DFT-PBEsol predicts that GaAl₂BN₄ (space group I-42m) (external pressure of 3 GPa) (remark: without LO-TO splitting) has a top zone-centre optical mode of 825 cm^-1.

DFT-PBEsol gives Rh₁₀SnPb (space group C2/m) (uniaxially strained by -1% along [100]) (remark: without LO-TO splitting) a top zone-centre optical mode of 235 cm^-1.

DFT (r2SCAN) predicts that Mn₃Al₂Sn (space group P-3m1) (remark: without LO-TO splitting) has a top zone-centre optical mode of 274 cm^-1.

PET-OMat-S (machine-learned potential) gives ZrPd (space group P4/nmm) (remark: without LO-TO splitting) a top zone-centre optical mode of 170 cm^-1.

BEEF-vdW predicts that stannite-type AZTS (+1.5% (001) biaxial strain) (remark: without LO-TO splitting) has a top zone-centre optical mode of 306 cm^-1.

hybrid DFT (HSE06) predicts that Rb₂CdF₂Cl₂ (space group I4/mmm) (remark: without LO-TO splitting) has a top zone-centre optical mode of 287 cm^-1.

PET-MAD-S 1.6 (machine-learned potential) predicts that Sc₃Ti₃Ru₂Al₄ (space group I4/mmm) (applied [100]–[001] shear of +4.5%) (remark: without LO-TO splitting) has a top zone-centre optical mode of 348 cm^-1.

DFT (r2SCAN) gives Sr₃Al₂As₄ (space group C2/c) (external pressure of 1.5 GPa) (remark: without LO-TO splitting) a top zone-centre optical mode of 357 cm^-1.

DFT (r2SCAN) gives Si₃CSn₂ (space group Imm2) (-1.5% (100) biaxial strain) (remark: without LO-TO splitting) a top zone-centre optical mode of 542 cm^-1.

DFT (r2SCAN) gives Ti₆Al₃C₂N (space group Cm) (remark: without LO-TO splitting) a top zone-centre optical mode of 687 cm^-1.

DFT (r2SCAN) gives ZrSi2 (space group Cmcm) (remark: without LO-TO splitting) a top zone-centre optical mode of 454 cm^-1.

DFT-PBEsol predicts that TiCuZnGe (space group Pmmm) (remark: without LO-TO splitting) has a top zone-centre optical mode of 307 cm^-1.

rVV10 gives HfZrNbTe₆ (space group P3m1) (+1.6% biaxial strain in (0001), no Poisson relaxation) (remark: without LO-TO splitting) a top zone-centre optical mode of 214 cm^-1.

hybrid DFT (HSE06) gives WCo2 (space group Fd-3m) (remark: without LO-TO splitting) a top zone-centre optical mode of 429 cm^-1.

SevenNet-l3i5 (machine-learned potential) gives sodium lanthanum titanate (space group R3) (remark: without LO-TO splitting) a top zone-centre optical mode of 784 cm^-1.

PET-OMAD-S+D3(BJ) (machine-learned potential) gives AgIn3Sb2Te2 (space group P-4m2) (+1% biaxial strain in the (001) plane) (remark: without LO-TO splitting) a top zone-centre optical mode of 184 cm^-1.

DFT-PBEsol predicts that Zr₂TiVN₄ (space group P3m1) (remark: without LO-TO splitting) has a top zone-centre optical mode of 673 cm^-1.

MACE-MPA-0 (machine-learned potential) predicts that BaPtTlSn₂ (space group Imm2) (remark: without LO-TO splitting) has a top zone-centre optical mode of 161 cm^-1.

DFT (r2SCAN) gives SrMgAg₅ (space group I-4m2) (uniaxially strained by -0.75% along [001]) (remark: without LO-TO splitting) a top zone-centre optical mode of 263 cm^-1.

PET-OMAD-S (machine-learned potential) predicts that Nb₂MoAl (space group P4₂/mmc) (remark: without LO-TO splitting) has a top zone-centre optical mode of 314 cm^-1.

r2SCAN+D3(BJ) gives SnPtS₂TeSe (space group C2/m) (uniaxially strained by +1.2% along [010]) (remark: without LO-TO splitting) a top zone-centre optical mode of 312 cm^-1.

DFT (r2SCAN) predicts that HfTaNb2Ge2 (space group I4mm) (remark: without LO-TO splitting) has a top zone-centre optical mode of 313 cm^-1.

DFT-PBEsol gives Al₂Te₅ (space group I4/m) (remark: without LO-TO splitting) a top zone-centre optical mode of 335 cm^-1.

DFT-PBEsol predicts that CdZn₄Se₄Te (space group Imm2) (external pressure of 1.5 GPa) (remark: without LO-TO splitting) has a top zone-centre optical mode of 233 cm^-1.

DFT-PBEsol predicts that vaterite calcium carbonate (Ama2 model) (remark: without LO-TO splitting) has a top zone-centre optical mode of 1544 cm^-1. In the lab, CaCO3 (Pnma) shows a highest zone-centre phonon of 1575 cm⁻¹ (298 K, Raman spectroscopy).

r2SCAN+D3(BJ) predicts that PtNiO₄ (space group P2/m) (remark: without LO-TO splitting) has a top zone-centre optical mode of 625 cm^-1.

hybrid DFT (HSE06) gives TiCu₃ (space group Fm-3m) (constrained to the VCu₃ lattice) (remark: without LO-TO splitting) a top zone-centre optical mode of 295 cm^-1.

DFT-PBEsol predicts that MgTl2SiTe4 (space group I-42m) (remark: without LO-TO splitting) has a top zone-centre optical mode of 334 cm^-1.

PET-OMat-S (machine-learned potential) predicts that BaCaBeSb₂ (space group Cmc2₁) (+1.6% biaxial strain in (100), no Poisson relaxation) (remark: without LO-TO splitting) has a top zone-centre optical mode of 329 cm^-1.

DFT-PBEsol predicts that ilmenite-type calcium metaplumbate (space group R-3) (remark: without LO-TO splitting) has a top zone-centre optical mode of 536 cm^-1.

DFT-PBEsol gives InGa2AsP2 (space group I-4m2) (remark: without LO-TO splitting) a top zone-centre optical mode of 347 cm^-1.

DFT (r2SCAN) predicts that YScCu₂O₂Te₂ (space group P4mm) (constrained to the YScCu₂O₂Se₂ lattice) (remark: without LO-TO splitting) has a top zone-centre optical mode of 558 cm^-1.